Simulation summary

## monoclinic C7 Y4 (P2_1/c, monoclinic)
HSE06 with spin-orbit coupling results
computed energy band gap: 0.3 eV

## trigonal Ge1 Li1 Sb1 Te3 (P3m1, trigonal)
r2SCAN+rVV10 results
computed energy band gap: 0.8 eV

## monoclinic cobalt diphosphide (P2_1/c, monoclinic)
hybrid DFT (HSE06) results
computed energy band gap: 0.8 eV
experiment: band gap = 0.34 eV (powder, temperature dependence of resistivity)

## monoclinic Al2 O9 Sc4 (P2_1/c, monoclinic), start: r²SCAN
GW (G0W0 from r2SCAN) results
computed energy band gap: 7.2 eV